Calculated properties

compound, symmetry, case, theory, average volume per atom [A^3/atom], measured
Li2SiSe3, Imm2, -, SG4, 22.3, -
titanium(III) nitride, -, ε_biax = +1% in the (111) plane, r2SCAN meta-GGA, 9.6, unstrained TiN (Fm-3m): volume 9.51 Å³/atom (diffraction)
LaYCo, Immm, at 2 GPa, PET-OMat-S (machine-learned potential), 25.0, -
Nb₆TeSe, Pm-3, -, PET-OMAD-S (machine-learned potential), 17.3, -
NiCu₃Ag₂, P-3m1, uniaxially strained by -1% along [0001], HSE06 hybrid DFT, 13.7, -
MgZrZn, P4/nmm, ε_biax = +1.2% in the (001) plane, r2SCAN meta-GGA, 19.7, -
ScGaAl₂N₄, Pm, -, PET-OMat-S (machine-learned potential), 11.8, -
BaTeI, Immm, -, TPSS, 44.8, -
Mg₂BiSbO₆, R-3, -, r2SCAN+D3(BJ), 13.0, -
scheelite LuNbO4, I41/a, -, PET-OMAD-S (machine-learned potential), 11.8, -
MgBeZnSe3, P3m1, -, r2SCANh, 21.9, -
MoAl₅, P6₃22, -, DFT-LDA, 14.8, volume 15.43 Å³/atom (diffraction)
BaCdO₂, P3₁21, -, DFT-LDA, 18.8, BaCdO2 (Pnma): volume 16.86 Å³/atom (diffraction)
rutile-type ruthenia, -, ε_biax = +1% in the (110) plane, DFT-LDA, 10.2, unstrained RuO2 (P42/mnm): volume 10.46 Å³/atom (diffraction)
HgSnSTe, C2/m, -, SevenNet-l3i5 (machine-learned potential), 26.8, -
Ta5Fe, P4/mmm, +2.4% biaxial strain in the (100) plane, r2SCAN meta-GGA, 17.2, -
Ag₄InGa₃Sb₄, Pm, -, SG4, 21.1, -
InGaN₂, Pmn2₁, -, GFN1-xTB (tight binding), 14.9, -
Ba₂CaSnSe₃S, Pm, -, PET-MAD-S 1.6 (machine-learned potential), 30.7, -
Sc₂WMo, P4mm, -, PET-OMat-S (machine-learned potential), 19.7, -
rock-salt PbSe, Fm-3m, -, rev-vdW-DF2, 29.3, "volume 28.45 Å³/atom (120 K, diffraction)"
Ag₂HgPbTe₄, I-42m, -, HSE06 hybrid DFT, 34.8, -
NiIn₂, Fm-3m, -, DFT-LDA, 18.3, -
Ti₂ZrVGe₂, P-4m2, -, HSE12s+SOC, 16.7, -
Ag₃TaTe₄, P-43m, -, PET-OMat-S (machine-learned potential), 34.3, -
Ti₂AlSi, P4/mmm, -, MACE-MPA-0 (machine-learned potential), 15.1, -
Zr3C, C2/m, -, HISS, 19.2, -
iridium monoboride, Cmcm, -, GGA-PBEsol, 10.3, -
PdAg, P-6m2, -, EAM (force field), 15.8, -
BeZn₃SSe₃, P3m1, -, GGA-PBEsol, 20.2, -
CoPtNi₄, P2/m, -, r2SCAN meta-GGA, 11.5, -
HgBeZn₂S₄, R3m, -, r2SCAN meta-GGA, 19.7, -